Simulation summary

Task: estimate the PBE+U result for Cu2MnSnO4 [Pmn21].
Answer: cell volume per atom 14 Å³/atom

Experimentally, SiC (R3m) has a volume of 10.33 Å³/atom (diffraction).
Q: What does GFN1-xTB (tight binding) give for SiC [P3m1, trigonal]?
A: The cell volume per atom is 11 Å³/atom.

In the lab, unstrained PdSe2 (Pbca) shows a volume of 21.20 Å³/atom (diffraction).
Task: estimate the rev-vdW-DF2 result for PdSe2 [Pa-3] (-1.5% biaxial strain in the (010) plane).
Answer: cell volume per atom 20 Å³/atom

Q: What does DFT-PBE give for Zn$_{2}$HfSnN$_{4}$ [Pc, monoclinic] (+0.75% uniaxial strain along [010])?
A: The cell volume per atom is 14 Å³/atom.

As measured, GeO2 (P3121) at ambient pressure has a volume of 13.54 Å³/atom (298 K, diffraction).
Task: estimate the rigid-ion Morse (force field) result for α-quartz GeO2 [P3221] (at 1.5 GPa).
Answer: cell volume per atom 15 Å³/atom

Task: estimate the SevenNet-l3i5 (machine-learned potential) result for Au4InAg [R3] (-1% biaxial strain in the (0001) plane).
Answer: cell volume per atom 19 Å³/atom

Task: estimate the DFT-r2SCAN result for Si3Ge2Sn [P3m1] (+0.5% biaxial strain in the (0001) plane).
Answer: cell volume per atom 23 Å³/atom

Task: estimate the DFT-PBEsol result for Zr$_{2}$TiPtSi$_{4}$ [Pm, monoclinic] (-1% biaxial strain in the (001) plane).
Answer: cell volume per atom 16 Å³/atom

Task: estimate the PET-MAD-S 1.6 (machine-learned potential) result for AuCuSn$_{2}$ [R-3, rhombohedral] (+1% biaxial strain in the (0001) plane).
Answer: cell volume per atom 21 Å³/atom

Task: estimate the DFT-PBEsol result for TaV3C4 [Pm-3m].
Answer: cell volume per atom 9 Å³/atom

Task: estimate the r²SCAN+D3(BJ) result for TiSeS [P3m1, trigonal].
Answer: cell volume per atom 21 Å³/atom

Q: What does rev-vdW-DF2 give for Sn$_{2}$OH$_{2}$ [C2/m, monoclinic] (-1.5% biaxial strain in the (010) plane)?
A: The cell volume per atom is 16 Å³/atom.

Task: estimate the r²SCAN+rVV10 result for CdZnSSe [Pmm2].
Answer: cell volume per atom 24 Å³/atom

Task: estimate the DFT-PBEsol result for Ba$_{2}$ZrTiO$_{6}$ [P4/mmm, tetragonal] (at 4 GPa).
Answer: cell volume per atom 13 Å³/atom

Q: What does DFT-PBE give for ordered Zr$_{0.5}$Ti$_{0.5}$O$_{2}$ [P-4m2, tetragonal]?
A: The cell volume per atom is 11 Å³/atom.

Task: estimate the PET-MAD-S 1.6 (machine-learned potential) result for ordered NiGe$_{0.5}$Si$_{0.5}$ [Pmc2$_{1}$, orthorhombic] (-0.5% biaxial strain in the (010) plane).
Answer: cell volume per atom 13 Å³/atom

As measured, PtS2 (P-3m1) has a volume of 18.26 Å³/atom (diffraction).
Q: What does DFT (LDA) give for PtS2 [P-3m1]?
A: The cell volume per atom is 16 Å³/atom.

Task: estimate the DFT-PBEsol result for HfZr$_{3}$TiN$_{5}$ [Cm, monoclinic] (+2.4% uniaxial strain along [001]).
Answer: cell volume per atom 11 Å³/atom

Task: estimate the PET-OMat-S (machine-learned potential) result for SiGe [R3m] (+1% biaxial strain in the (11-20) plane).
Answer: cell volume per atom 22 Å³/atom

As measured, YMnO3 (P63cm) has a volume of 12.37 Å³/atom (180 K, diffraction).
Task: estimate the DFT-PBE result for paraelectric hexagonal YMnO$_{3}$ [P6$_{3}$/mmc, hexagonal].
Answer: cell volume per atom 13 Å³/atom

Measurements on Na2MgSn (P63/mmc) find a volume of 27.85 Å³/atom (293 K, diffraction).
Task: estimate the PET-OMat-S (machine-learned potential) result for Na$_{2}$MgSn [P6$_{3}$/mmc, hexagonal].
Answer: cell volume per atom 28 Å³/atom

Task: estimate the PET-OMat-S (machine-learned potential) result for GeSi$_{11}$ [R3, rhombohedral].
Answer: cell volume per atom 21 Å³/atom

In the lab, TiO2 (P42/mnm) shows a volume of 10.41 Å³/atom (diffraction).
Q: What does rigid-ion Morse (force field) give for TiO$_{2}$ [Fd-3m, cubic]?
A: The cell volume per atom is 23 Å³/atom.

Q: What does DFT-r2SCAN give for ordered Ge$_{0.25}$Si$_{0.75}$ [P3m1, trigonal] (+2% biaxial strain in the (10-10) plane)?
A: The cell volume per atom is 21 Å³/atom.

Task: estimate the DFT-PBEsol result for PtCoGeSi [Pm, monoclinic].
Answer: cell volume per atom 14 Å³/atom

Measurements on Sc (P63/mmc) find a volume of 25.00 Å³/atom (diffraction).
Q: What does DFT (LDA) give for hcp Sc [P6$_{3}$/mmc, hexagonal]?
A: The cell volume per atom is 23 Å³/atom.

Q: What does DFT-PBEsol give for MnFe$_{2}$Ni$_{9}$ [P-3m1, trigonal] (+0.75% biaxial strain in the (0001) plane)?
A: The cell volume per atom is 11 Å³/atom.

Task: estimate the DFT-PBEsol result for ordered Ga$_{1.5}$Al$_{0.5}$O$_{3}$ [Cm, monoclinic] (+2% uniaxial strain along [010]).
Answer: cell volume per atom 10 Å³/atom

Q: What does PET-OMAD-S (machine-learned potential) give for ordered Ga$_{0.125}$Al$_{0.875}$ [P4/mmm, tetragonal]?
A: The cell volume per atom is 16 Å³/atom.

Q: What does optB88-vdW give for L10 NiCu?
A: The cell volume per atom is 11 Å³/atom.

Q: What does DFT-PBEsol give for Sn5Ge5Si6 [Cm] (+0.75% biaxial strain in the (001) plane)?
A: The cell volume per atom is 25 Å³/atom.

Q: What does MACE-MPA-0 (machine-learned potential) give for NbTi$_{5}$C$_{2}$N$_{2}$ [C2, monoclinic]?
A: The cell volume per atom is 12 Å³/atom.